How well do first-principles methods describe Er3CoGaS7 (P63)?

Lattice constant a: experiment: 9.471 Å (powder XRD) | calculated: DFT-PBE 9.459 Å
Lattice constant c: experiment: 6.065 Å (powder XRD) | calculated: DFT-PBE 6.148 Å